Task: estimate the HSE result for Au substituting for Zn in MgHfZn2 (Fm-3m) (1 in 16).
Answer: electronic density of states near the Fermi level (within about 0.4 eV) 0.263 states/eV per atom

Q: What does r²SCAN give for CrTi3Zr2N6 (P-1)?
A: The electronic density of states near the Fermi level (within about 0.4 eV) is 0.383 states/eV per atom, the spin polarization ratio near the Fermi energy is -10.94 % and the largest single-site spin moment (m_max) is 2.316 μB.

Q: What does HISS give for a neutral phosphorus-on-manganese antisite in PdMnP (P31m) (27-atom supercell)?
A: The electronic density of states near the Fermi level (within about 0.4 eV) is 0.279 states/eV per atom, the spin polarization ratio near the Fermi energy is 10.78 %, the net spin magnetic moment per cell is 28.3 μB and the largest single-site spin moment (m_max) is 3.970 μB.

Task: estimate the GGA-PBEsol result for a neutral Ni vacancy (site 4 of 4) in Mn2PtNi9 (Cmmm) (24-atom cell).
Answer: electronic density of states near the Fermi level (within about 0.4 eV) 1.349 states/eV per atom, spin polarization ratio near the Fermi energy -12.47 %, net spin magnetic moment per cell 22.52 μB and largest single-site spin moment (m_max) 3.277 μB

Q: What does HISS give for Ga substituting for Mo in A15 Mo3Sn (Pm-3n) (1 in 24)?
A: The electronic density of states near the Fermi level (within about 0.4 eV) is 0.422 states/eV per atom.

Task: estimate the r2SCAN-L result for a silver-on-rhodium substitution (site 1 of 2) in CoRh5La8 (I-4) (substitution level 1/10).
Answer: electronic density of states near the Fermi level (within about 0.4 eV) 0.644 states/eV per atom

Task: estimate the r²SCAN result for Ca3PtNi8 (R-3m).
Answer: electronic density of states near the Fermi level (within about 0.4 eV) 0.818 states/eV per atom, spin polarization ratio near the Fermi energy -49.56 % and largest single-site spin moment (m_max) 0.514 μB

Task: estimate the LAK result for MnLiAs (P4/nmm).
Answer: electronic density of states near the Fermi level (within about 0.4 eV) 0.014 states/eV per atom and largest single-site spin moment (m_max) 3.971 μB
In experiments on it, the ordered moment is 3.72 μB (for Mn, at 1.6 K, by neutron diffraction, on a powder).

Task: estimate the MS0 result for Al5Zn (P2/m).
Answer: electronic density of states near the Fermi level (within about 0.4 eV) 0.350 states/eV per atom

Q: What does HSE give for O substituting for N in SrNiSiN (P4/nmm) (1 in 8)?
A: The electronic density of states near the Fermi level (within about 0.4 eV) is 0.231 states/eV per atom.

Q: What does DFT-LDA give for a selenium-on-antimony substitution in SnAuSb (P213) (substitution level 1/8)?
A: The electronic density of states near the Fermi level (within about 0.4 eV) is 0.401 states/eV per atom.

Task: estimate the r²SCAN result for a germanium-on-aluminum substitution in AlGaYLa (F-43m) (substitution level 1/16).
Answer: electronic density of states near the Fermi level (within about 0.4 eV) 0.430 states/eV per atom

Q: What does optB88-vdW give for Au substituting for Co (site 1 of 3) in Co3NiP4 (Pm) (1 in 12)?
A: The electronic density of states near the Fermi level (within about 0.4 eV) is 0.565 states/eV per atom.

Q: What does r2SCAN+SOC give for a neutral copper vacancy in Sn2CuAg5 (Fmm2) (32-atom supercell)?
A: The electronic density of states near the Fermi level (within about 0.4 eV) is 0.284 states/eV per atom.

Task: estimate the GGA-PBEsol result for a tantalum-on-vanadium substitution (site 1 of 3) in V3TiO8 (P1) (substitution level 1/9) (remark: doubtful: it relaxed to a cell whose proportions differ from the given one's by over 8%).
Answer: electronic density of states near the Fermi level (within about 0.4 eV) 0.386 states/eV per atom, spin polarization ratio near the Fermi energy 89.88 %, net spin magnetic moment per cell 9 μB and largest single-site spin moment (m_max) 0.950 μB

Task: estimate the vdW-DF2 result for an indium-on-gallium substitution in GaZr2C (R3m) (substitution level 1/7).
Answer: electronic density of states near the Fermi level (within about 0.4 eV) 0.452 states/eV per atom

Task: estimate the SG4 result for Cu3MgSr3 (P21/m).
Answer: electronic density of states near the Fermi level (within about 0.4 eV) 0.593 states/eV per atom

Task: estimate the GGA-PBEsol result for a neutral gold-on-vanadium antisite in AgAu6V (P4/mmm) (32-atom supercell).
Answer: electronic density of states near the Fermi level (within about 0.4 eV) 0.615 states/eV per atom, spin polarization ratio near the Fermi energy 14.91 %, net spin magnetic moment per cell 3.371 μB and largest single-site spin moment (m_max) 2.467 μB

Task: estimate the GGA-PBEsol result for Cr2VTa5 (I4/mmm).
Answer: electronic density of states near the Fermi level (within about 0.4 eV) 1.256 states/eV per atom, polycrystalline shear modulus in the Voigt-Reuss-Hill approximation 44.88 GPa, VRH Young's modulus 125.9 GPa, highest Γ-point phonon frequency of the simulation cell 258.3 cm^-1, enthalpy of mixing ΔH_mix from the P4/mmm end members V3Cr and Ta3Cr 18.10 meV atom⁻¹ and Voigt-Reuss-Hill Poisson ratio ν_VRH 0.403

Task: estimate the HISS result for neutral carbon at an interstitial site in IrFeB (Fdd2) (24-atom supercell).
Answer: electronic density of states near the Fermi level (within about 0.4 eV) 0.199 states/eV per atom, spin polarization ratio near the Fermi energy -9.25 %, net spin magnetic moment per cell 22.88 μB and largest single-site spin moment (m_max) 3.264 μB

Task: estimate the HSE result for BiSnBa2O6 (Fm-3m).
Answer: electronic density of states near the Fermi level (within about 0.4 eV) 0.089 states/eV per atom

Task: estimate the HSE result for a europium-on-thulium substitution in TmH3 (P63/mmc) (substitution level 1/6).
Answer: electronic density of states near the Fermi level (within about 0.4 eV) 0.055 states/eV per atom, spin polarization ratio near the Fermi energy 97.35 %, net spin magnetic moment per cell 16 μB and largest single-site spin moment (m_max) 5.952 μB

Q: What does GGA-PBEsol give for a titanium-on-yttrium substitution in CoYSi (P4/nmm) (substitution level 1/8)?
A: The electronic density of states near the Fermi level (within about 0.4 eV) is 0.799 states/eV per atom.

Q: What does mTASK give for a zirconium-on-lanthanum substitution in AuRh3La2Sb4 (C222) (substitution level 1/6)?
A: The electronic density of states near the Fermi level (within about 0.4 eV) is 0.370 states/eV per atom.

Q: What does HSE give for a neutral Ge vacancy in Sr2ZnGeN (P-1) (30-atom cell)?
A: The electronic density of states near the Fermi level (within about 0.4 eV) is 0.088 states/eV per atom.

Task: estimate the r²SCAN result for GaIrZr4 (P4/mcc).
Answer: electronic density of states near the Fermi level (within about 0.4 eV) 1.132 states/eV per atom

Task: estimate the DFT-LDA result for beta-Ti3Au (Pm-3n).
Answer: electronic density of states near the Fermi level (within about 0.4 eV) 1.128 states/eV per atom

Q: What does r2SCAN+SOC give for a bismuth-on-tellurium substitution (next to 3 Ir) in Ir2RhTe6 (C2/m) (4.17% Bi-doped)?
A: The electronic density of states near the Fermi level (within about 0.4 eV) is 0.294 states/eV per atom.

Q: What does HSE give for FeIrCaGe2 (I-4m2)?
A: The electronic density of states near the Fermi level (within about 0.4 eV) is 0.308 states/eV per atom, the spin polarization ratio near the Fermi energy is 21.52 % and the largest single-site spin moment (m_max) is 3.247 μB.

Q: What does GGA-PBEsol give for an antimony-on-tin substitution (site 1 of 4) in Sn4CuAu3 (P-3m1) (substitution level 1/24)?
A: The electronic density of states near the Fermi level (within about 0.4 eV) is 0.358 states/eV per atom.

Task: estimate the GGA-PBEsol result for a nitrogen-on-carbon substitution (site 3 of 5) in TaNbSi3C5 (P3m1) (20% N-doped).
Answer: electronic density of states near the Fermi level (within about 0.4 eV) 0.309 states/eV per atom

Task: estimate the r²SCAN result for Ga7Fe5Sc (Imm2).
Answer: electronic density of states near the Fermi level (within about 0.4 eV) 0.427 states/eV per atom, spin polarization ratio near the Fermi energy -17.51 % and largest single-site spin moment (m_max) 2.707 μB